Simulation summary

Within DFT-PBEsol, monoclinic Ag4LaLi3 (#12) is found to have a cell volume per atom of 19 Å³/atom.

Within BEEF-vdW, orthorhombic AuCu2La (#63) is found to have a cell volume per atom of 21 Å³/atom.

CdAs4 (P21/c) was studied in DFT-PBEsol, where its cell volume per atom equals 24 Å³/atom.

Within r2SCAN+D3(BJ), triclinic GaAlIn6Se6S2 (#1) is found to have a cell volume per atom of 28 Å³/atom.

Within MACE-MPA-0 (machine-learned potential), monoclinic AuCa2AsO6 (#12) is found to have a cell volume per atom of 13 Å³/atom.

Within DFT-PBEsol, wurtzite InP (#186) is found to have a cell volume per atom of 25 Å³/atom. As measured, InP (F-43m) has a volume of 25.03 Å³/atom (diffraction).

Within DFT (r2SCAN), orthorhombic InZnPO (#26) is found to have a cell volume per atom of 18 Å³/atom.

Within hybrid DFT (HSE06), monoclinic AuCsTeSe2 (#15) is found to have a cell volume per atom of 37 Å³/atom.

γ-Ag2WO4 (Fd-3m) was studied in DFT-PBEsol, where its cell volume per atom equals 14 Å³/atom.

FeCoPt6Ni6 (Cm) was studied in SevenNet-0 (machine-learned potential), where its cell volume per atom equals 13 Å³/atom.

Within DFT (r2SCAN), monoclinic SnPbMg2Te4 (#10) is found to have a cell volume per atom of 30 Å³/atom.

tetragonal Ga3Ag4CdSr2 (#115) was studied in PET-OMat-S (machine-learned potential), where its cell volume per atom equals 23 Å³/atom.

InAl4AsSb4 (Imm2) was studied in hybrid DFT (HSE06), where its cell volume per atom equals 29 Å³/atom.

Within MACE-MPA-0 (machine-learned potential), orthorhombic CdPrCsSe3 (#63) is found to have a cell volume per atom of 35 Å³/atom. As measured, it has a volume of 32.43 Å³/atom (153 K, diffraction).

orthorhombic In2SnGeGa2Te6 (#38) was studied in r2SCAN+SOC, where its cell volume per atom equals 29 Å³/atom.

Within MEAM (force field), alpha-Fe is found to have a cell volume per atom of 12 Å³/atom. In experiments on it, the volume is 11.77 Å³/atom (300 K, diffraction).

K2CdCl4 (C2/m) was studied in DFT (r2SCAN), where its cell volume per atom equals 27 Å³/atom.

tetragonal ReMn3Sr4Si4 (#121) was studied in DFT-PBEsol, where its cell volume per atom equals 23 Å³/atom.

Within r2SCAN+rVV10, rhombohedral InGe6Te8 (#148) is found to have a cell volume per atom of 30 Å³/atom.

monoclinic BiMnCaSrO6 (#8) was studied in DFT (r2SCAN), where its cell volume per atom equals 13 Å³/atom.

trigonal Mn4NbZr (#164) was studied in DFT-PBEsol, where its cell volume per atom equals 13 Å³/atom.

orthorhombic RhFeAs2 (#31) was studied in PET-OMat-S (machine-learned potential), where its cell volume per atom equals 15 Å³/atom.

Within rVV10, monoclinic BiSbSSe2 (#6) is found to have a cell volume per atom of 28 Å³/atom.

Na2LiBa3SbBi2 (Amm2) was studied in BEEF-vdW, where its cell volume per atom equals 36 Å³/atom.

Within DFT-PBEsol, In2AsSb (Pmc21) is found to have a cell volume per atom of 31 Å³/atom.

monoclinic TiS3 (#11) was studied in r2SCAN+D3(BJ), where its cell volume per atom equals 18 Å³/atom. As measured, TiS3 (P21/m) has a volume of 18.12 Å³/atom (293 K, diffraction).

Within DFT-PBEsol, tetragonal Ni2ScB2C (#139) is found to have a cell volume per atom of 10 Å³/atom.

orthorhombic Co5V3 (#65) was studied in DFT-PBEsol, where its cell volume per atom equals 11 Å³/atom.

Rh2Ni (P-3m1) was studied in DFT-PBEsol, where its cell volume per atom equals 13 Å³/atom.

monoclinic Ni3Pt2Fe2 (#12) was studied in EAM (force field), where its cell volume per atom equals 12 Å³/atom.

Within DFT-PBEsol, Mo8Co5Ir3 (Fmm2) is found to have a cell volume per atom of 13 Å³/atom.

In2Ga6As2Bi5Sb (Fmm2) was studied in DFT-PBEsol, where its cell volume per atom equals 30 Å³/atom.